First-principles data

Q: What does PBE0@PBE give for Cd2MgO4Sn (Pmm2) (+1.6% biaxial strain in the (001) plane, other dimensions held)?
A: The calculated minimum direct band gap is 3.187 eV.

Q: What does DFT-HSE06 give for GeO4Zn3 (R3m) (+1% biaxial strain in the (0001) plane)?
A: The calculated minimum direct band gap is 2.060 eV.

Task: estimate the DFT-PBE result for C2SiTi (P6_3mc) (-4.5% uniaxial strain along [1-100]).
Answer: mh* (harmonic average over directions) 0.473 m0, ΔE vs. the undeformed cell 20.86 meV atom⁻¹ and uniaxial normal stress (compression negative) -12.37 GPa

Task: estimate the MACE-MPA-0 (machine-learned potential) result for Pb2HfSnO6 (P4/mmm) (remark: without LO-TO splitting).
Answer: ω_max(Γ) 716 cm-1

Task: estimate the DFT-PBEsol result for cubic antiperovskite Ca3GeO.
Answer: enthalpy of formation -1.6 eV atom⁻¹

Q: What does DFT-HSE06 give for a sheet of PbO (+1.5% uniaxial strain in its plane, at right angles to a shortest lattice vector)?
A: The conduction band minimum below the vacuum level is 1.8 eV.

Task: estimate the DFT (LDA) result for NbO3Sr (P4/mbm) (-0.8% uniaxial strain along [001]).
Answer: average Poisson strain 0.259 %

When MgZnO2 (alloy, P63mc) is measured, the band gap is 4.5 eV (film).
Q: What does HSE06@PBE give for MgZnO2 (P3m1) (-2% biaxial strain in the (0001) plane)?
A: The calculated minimum direct band gap is 3.486 eV.

Task: estimate the DFT-PBE result for As2In4NP (Cm) (+2% biaxial strain in the (001) plane).
Answer: longest In–neighbour distance in the first coordination sphere 2.743 Å and strain perpendicular to the (001) plane -2.024 %

Task: estimate the rev-vdW-DF2 result for Re2O4Cl5 (P1) (-0.75% biaxial strain in the (001) plane) (remark: doubtful).
Answer: electron effective mass 4.26 m0

Task: estimate the DFT-PBEsol result for MnP-type NiSi (Pnma) (at 4.5 GPa).
Answer: mean density of states in a window of roughly ±0.2 eV centred on EF 0.245 states/eV per atom

Q: What does DFT-PBEsol give for AgGa2LiO4 (P3m1)?
A: The average volume per atom is 12 A^3/atom.

Experiment gives InN (F-43m) a highest zone-centre phonon of 457 cm⁻¹ (film, Raman scattering).
Task: estimate the DFT-PBE result for InN (F-43m) (+3% uniaxial strain along [110], other dimensions held) (remark: without LO-TO splitting).
Answer: ω_max(Γ) 423 cm-1

Q: What does HSE06@PBE give for AlAs3Ga3P (Pm)?
A: The calculated VBM–CBM gap is 1.8 eV.

Task: estimate the DFT-PBE result for BH4Na (P4_2/nmc) (started as P42/nmc).
Answer: calculated minimum direct band gap 6.290 eV

In experiments on Ga0.75Al0.25N (alloy, amorphous), the optical gap is 4.1 eV (film, from transmission cutoff near 300 nm, UV-visible transmission).
Q: What does HSE06@PBE give for ordered Ga0.75Al0.25N (P-43m)?
A: The calculated VBM–CBM gap is 3.7 eV.